Simulation summary

HSE06@PBE predicts that the V_O[0] defect (next to 1 Hf and 1 Zr) in ordered Hf0.75Zr0.25O2 in I-42m (24-atom cell) has a calculated largest energy gap near the Fermi level of 3.519 eV and a calculated energy separation between the highest filled and lowest empty states of 2.084 eV. DFT (LDA) gives the V_Te[0] defect (next to 1 Hg and 3 Zn) in HgZn2SeTe2 in Cm (under +4.5% of biaxial strain in the (10-10) plane (on the ordered crystal's own axes), 24-atom cell) a calculated largest energy gap near the Fermi level of 0.404 eV and a calculated energy separation between the highest filled and lowest empty states of 0.404 eV. HSE06@PBE predicts that omeiite (OsAs2) has a calculated largest energy gap near the Fermi level of 1.200 eV and a calculated energy separation between the highest filled and lowest empty states of 1.200 eV. Measurements on it find an optical gap of 0.9 eV (at 300 K, by optical reflection, on a polycrystal). hybrid DFT (HSE06) gives the Se_Br defect in potassium bromide (KBr) in R-3m (under -2.4% of biaxial strain in the (111) plane, 1 in 16) a calculated largest energy gap near the Fermi level of 2.807 eV, a calculated energy separation between the highest filled and lowest empty states of 1.614 eV, a total magnetization of the cell of 1 μ_B and a largest single-site spin moment (m_max) of 0.516 μ_B. When undoped KBr (rock-salt, Fm-3m) is measured, the band gap is 7.5 eV (approximate). HSE06+D3(BJ)-ATM predicts that ordered Ga0.5Al0.5N in Cm has a calculated largest energy gap near the Fermi level of 4.258 eV and a calculated energy separation between the highest filled and lowest empty states of 4.258 eV. DFT (PBE) gives the Sc_Ga[0] defect in a sheet of ScGaS3 (35-atom cell) a calculated largest energy gap near the Fermi level of 1.228 eV and a calculated energy separation between the highest filled and lowest empty states of 1.228 eV. DFT (PBE) predicts that the V_Ge[0] defect in ordered Ge1.5Si1.5N4 in R3 (28-atom cell) has a calculated largest energy gap near the Fermi level of 2.136 eV and a calculated energy separation between the highest filled and lowest empty states of 0.000 eV. rev-vdW-DF2 gives the B_Si defect (site 1 of 2) in 4H-carborundum (25% B) a calculated largest energy gap near the Fermi level of 0.551 eV and a calculated energy separation between the highest filled and lowest empty states of 0.000 eV. In the lab, undoped SiC (4H, P63mc) shows a band gap of 3.3 eV (indirect). HSE06@PBE gives α-aluminium sulphide a calculated largest energy gap near the Fermi level of 4.106 eV and a calculated energy separation between the highest filled and lowest empty states of 4.106 eV. Experiment gives Al2S3 (P61) a band gap of 4.1 eV (α, 300 K). DFT (PBE) predicts that the Si_P defect (next to 3 Al and 1 In) in In2AlP2As in P3m1 (1 in 8) has a calculated largest energy gap near the Fermi level of 0.507 eV and a calculated energy separation between the highest filled and lowest empty states of 0.000 eV. DFT (PBE) gives the V_N[0] defect (site 5 of 8) in ordered Ge0.5Si2.5N4 in Pm (28-atom cell) (remark: doubtful) a calculated largest energy gap near the Fermi level of 1.667 eV. revPBE gives In2Al3P4As in Cm a calculated largest energy gap near the Fermi level of 1.535 eV and a calculated energy separation between the highest filled and lowest empty states of 1.535 eV. r2SCAN+rVV10 gives ordered AlSe0.5S0.5 in R3m a calculated largest energy gap near the Fermi level of 1.532 eV and a calculated energy separation between the highest filled and lowest empty states of 1.532 eV. DFT (PBEsol) predicts that the P_Si defect in Ge2Si in Cm (1 in 10) has a calculated largest energy gap near the Fermi level of 0.372 eV and a calculated energy separation between the highest filled and lowest empty states of 0.000 eV. DFT (r2SCAN) predicts that the V_Cl[0] defect in ordered KBr0.5Cl0.5 in P4/mmm (32-atom cell) has a calculated largest energy gap near the Fermi level of 3.986 eV and a calculated energy separation between the highest filled and lowest empty states of 0.508 eV. PBEsol0 predicts that the N_Se defect in ZrSnS3Se in P3m1 (1 in 4) has a calculated largest energy gap near the Fermi level of 2.000 eV, a calculated energy separation between the highest filled and lowest empty states of 2.000 eV, a total magnetization of the cell of 1 μ_B and a largest single-site spin moment (m_max) of 0.612 μ_B. HSEsol predicts that K2NaGaAs2 in C2/c has a calculated largest energy gap near the Fermi level of 1.552 eV and a calculated energy separation between the highest filled and lowest empty states of 1.552 eV. HSE06@PBE predicts that SiSe2 in Ibam has a calculated largest energy gap near the Fermi level of 2.342 eV and a calculated energy separation between the highest filled and lowest empty states of 2.342 eV. Experimentally, SiSe2 (phase not stated) has a band gap of 2.4 eV. DFT (PBE) predicts that Al2PAs in P3m1 has a calculated largest energy gap near the Fermi level of 1.615 eV and a calculated energy separation between the highest filled and lowest empty states of 1.615 eV. DFT (LDA) predicts that Ge substituting for Al (site 2 of 5) in GaAl5N6 in Cm (1 in 10) has a calculated largest energy gap near the Fermi level of 2.861 eV and a calculated energy separation between the highest filled and lowest empty states of 0.000 eV. DFT (r2SCAN) predicts that the Sn_In defect in In2Al2S5O in C2 (12.5% Sn) (remark: doubtful: the moment doesn't fit the electron count, so bands are partly filled on this k-mesh) has a calculated largest energy gap near the Fermi level of 0.569 eV and a calculated energy separation between the highest filled and lowest empty states of 0.000 eV. vdW-DF predicts that a neutral Al vacancy in LiAlH4 in Cmm2 (under +0.75% of biaxial strain in the (110) plane, 48-atom cell) has a calculated largest energy gap near the Fermi level of 1.842 eV and a calculated energy separation between the highest filled and lowest empty states of 1.842 eV. PBE+D3(BJ) gives cubic caesium iodide a calculated largest energy gap near the Fermi level of 3.691 eV and a calculated energy separation between the highest filled and lowest empty states of 3.691 eV. In the lab, CsI (Pm-3m) shows a band gap of 6.4 eV (host lattice of activated phosphor). SCAN gives Y2ScAlO6 in P-6m2 a calculated largest energy gap near the Fermi level of 3.594 eV and a calculated energy separation between the highest filled and lowest empty states of 3.594 eV.